Computed values

Formula & Symmetry & System & expt. & Method & Remark & Result \\
\hline
tetragonal Ba$_2$As & No. 122 & - & Ba2As (I4/mmm): volume = 38.07 Å³/atom (diffraction) & r2SCAN & - & volume per atom 42 Å³ per atom \\
monoclinic HfFe$_3$Ag$_2$As$_4$ & No. 11 & - & - & r2SCAN+rVV10 & the magnetic order is undecided & maximum atomic magnetic moment μ$_{max}$ 2.96 μ_B; spontaneous magnetization 0.18 T; magnitude of the spin polarization at the Fermi level 9 %; energy by which FM order is favored over the best competing order -69 meV per magnetic atom \\
monoclinic IrMoO$_5$ & No. 14 & - & - & r2SCAN+rVV10 & - & E$_{form}$ -1.6 eV atom⁻¹ \\
monoclinic GeWTe$_3$ & No. 12 & - & - & r2SCAN+rVV10 & - & volume per atom 28 Å³ per atom \\
orthorhombic KAl$_{23}$O$_{34}$ & No. 38 & - & - & HSE06 & - & volume per atom 11 Å³ per atom \\
hexagonal Zr$_3$N & No. 182 & - & - & r2SCAN & - & net magnetic moment μ 0.0 μB per atom \\
orthorhombic Ta$_2$ON$_2$ & No. 62 & - & - & r2SCAN & - & volume per atom 10 Å³ per atom \\
tetragonal LiBaSr$_2$Sc$_2$GaAs$_2$O$_5$ & No. 119 & - & - & r2SCAN & - & energy separation between the highest and second-highest valence bands at the VBM k-point 0.00 eV; minimum energy spacing between the highest and second-highest valence bands near the band edge 0.00 eV; magnitude of the exchange splitting of the valence band edge 0.00 eV \\
ReIrB2 & P-6m2 & no spin & - & r2SCAN & - & modulus of elasticity in shear 173 GPa; tensile modulus 445 GPa \\
tetragonal LaYRhAl$_4$Si$_2$ & No. 107 & - & - & r2SCAN & - & net magnetic moment μ 0.0 μB per atom \\
ZnPd2SiO5 & P4/nmm & - & - & r2SCAN & - & ρ 6.28 g/cm3; formation energy with respect to competing phases 215 meV per atom; atomization energy per atom 4.60 eV atom⁻¹ \\
monoclinic Mg$_2$ZrAu & No. 12 & - & - & r2SCAN & - & ρ 6.71 g/cm3; formation energy with respect to competing phases 64 meV per atom; atomization energy per atom 3.48 eV atom⁻¹; electronic density of states at the Fermi level N(E$_F$) 0.61 per eV per atom \\
tetragonal MnAl$_3$ & No. 139 & (111) facet & - & r2SCAN & - & vacuum work function 4.2 eV \\
trigonal KLi$_6$Ni$_2$N$_3$ & No. 164 & - & - & r2SCAN & - & calculated band gap 0.0 eV \\
monoclinic CuAuCrO$_5$ & No. 11 & - & - & r2SCAN+U & - & volume per atom 14 Å³ per atom \\
orthorhombic RbLiAg$_2$Cl$_4$ & No. 23 & - & - & r2SCAN+rVV10 & - & E$_{form}$ -1.4 eV atom⁻¹ \\
hexagonal barium carbonate & No. 189 & - & BaCO3 (Pnma): bulk modulus = 50.4 GPa (high-pressure X-ray diffraction) & r2SCAN & - & K$_0$ 67 GPa \\
MoSbS4 & P1 & - & - & r2SCAN+rVV10 & - & net magnetic moment μ 0.0 μB per atom \\
rhombohedral Th$_3$Ni$_3$Bi$_4$ & No. 160 & - & - & r2SCAN & - & ρ 10.09 g/cm3; formation energy with respect to competing phases 248 meV per atom; atomization energy per atom 4.55 eV atom⁻¹; electronic density of states at the Fermi level N(E$_F$) 0.08 per eV per atom \\
triclinic MnAlBO$_5$ & No. 2 & - & - & r2SCAN+U & - & ρ 4.27 g/cm3; formation energy with respect to competing phases 78 meV per atom \\
AgSc2O2(PO4) & P-1 & - & - & r2SCAN+rVV10 & - & ρ 4.50 g/cm3; formation energy with respect to competing phases 115 meV per atom; atomization energy per atom 6.05 eV atom⁻¹ \\
trigonal BaMg$_2$In$_2$N$_4$ & No. 156 & - & - & r2SCAN & - & E$_{form}$ -0.5 eV atom⁻¹ \\
orthorhombic Mg$_3$RuO$_5$ & No. 74 & - & - & r2SCAN & - & E$_{form}$ -2.3 eV atom⁻¹ \\
SrHf2CoP4 & Cmcm & - & - & r2SCAN & - & ρ 6.62 g/cm3; formation energy with respect to competing phases 103 meV per atom; atomization energy per atom 5.19 eV atom⁻¹; electronic density of states at the Fermi level N(E$_F$) 0.29 per eV per atom \\